SevenNet-0 (machine-learned potential) run on AuNi3In (space group C2/m) finished: average volume per atom = 14.2 Å3/atom
MACE-MPA-0+D3(BJ) (machine-learned potential) run on Hf2TeSeH2I2 (space group Pm) finished: average volume per atom = 21.5 Å3/atom
SevenNet-l3i5 (machine-learned potential) run on VPd intermetallic (space group Pnma) finished: average volume per atom = 14.4 Å3/atom
PBEsol run on chromium carbide Cr2C (space group Fddd) finished: average volume per atom = 8.7 Å3/atom
r²SCAN run on MgMnP (space group P4/nmm) finished: average volume per atom = 14.5 Å3/atom
PBEsol run on La2Ir2Al2Ga intermetallic (space group C2/m) finished: average volume per atom = 20.2 Å3/atom
MACE-MPA-0 (machine-learned potential) run on niobium vanadium nitride Nb3V2N5 (space group Cm) finished: average volume per atom = 10.2 Å3/atom
r²SCAN+D3(BJ) run on tin zinc oxide Sn3ZnO4 (space group Amm2) finished: average volume per atom = 17.1 Å3/atom
rMS-RPBEl run on titanium antimonide TiSb4 (space group Cmmm) finished: average volume per atom = 26.6 Å3/atom
MACE-MPA-0 (machine-learned potential) run on ScTaO4 (space group Pnc2) finished: average volume per atom = 12.0 Å3/atom
rigid-ion Morse (force field) run on ScAlO3 perovskite finished: average volume per atom = 9.5 Å3/atom [experimental value: volume 9.30 Å³/atom (diffraction)]
PBEsol run on Nb3Rh2Cu2Al intermetallic (space group Pmm2) finished: average volume per atom = 14.8 Å3/atom
PBEsol run on magnesium lead selenide MgPbSe2 (space group R3m) finished: average volume per atom = 24.3 Å3/atom
r²SCAN run on K2MgH4 (space group I4/mmm) finished: average volume per atom = 15.5 Å3/atom [experimental value: volume 15.82 Å³/atom (diffraction)]
HSE06 run on SrCrO4 (space group I41/a) finished: average volume per atom = 13.9 Å3/atom [experimental value: SrCrO4 (P21/c): volume 14.26 Å³/atom (diffraction)]
SevenNet-0 (machine-learned potential) run on Ga6PAs5 (space group Cm) finished: average volume per atom = 23.2 Å3/atom
r²SCAN run on LaSc3N2O3 (space group Cm) finished: average volume per atom = 14.2 Å3/atom
PET-OMat-S+D3(BJ) (machine-learned potential) run on Hf3Zr2SSe9 (space group Cm) finished: average volume per atom = 24.1 Å3/atom
HSE06 run on YbNi2AsP (space group Fmm2) finished: average volume per atom = 14.9 Å3/atom
r²SCAN run on Pd2Cd3In3 intermetallic (space group Amm2) finished: average volume per atom = 20.8 Å3/atom
PBEsol run on Co3GaAl3 (space group R-3m) finished: average volume per atom = 12.8 Å3/atom
MACE-MPA-0 (machine-learned potential) run on yttrium nickel bromide Y6NiBr10 (space group P-1) finished: average volume per atom = 32.9 Å3/atom
PBEsol run on Cr3Au5 (space group Cmmm) (remark: not the ground state; doubtful: it relaxed to a cell whose proportions differ from the given one's by over 8%) finished: average volume per atom = 16.3 Å3/atom
r²SCAN run on Sr2Na4Se3S (space group Cm) finished: average volume per atom = 26.9 Å3/atom